Calculated properties

Calculations on the palladium silicide Pd2Si (space group P6_3/mmc) (at 16 GPa) with PBE yield a mean atomic volume of 13.4 Å^3/atom. When Pd2Si (P-62m) at ambient pressure is measured, the volume is 13.94 Å³/atom (diffraction).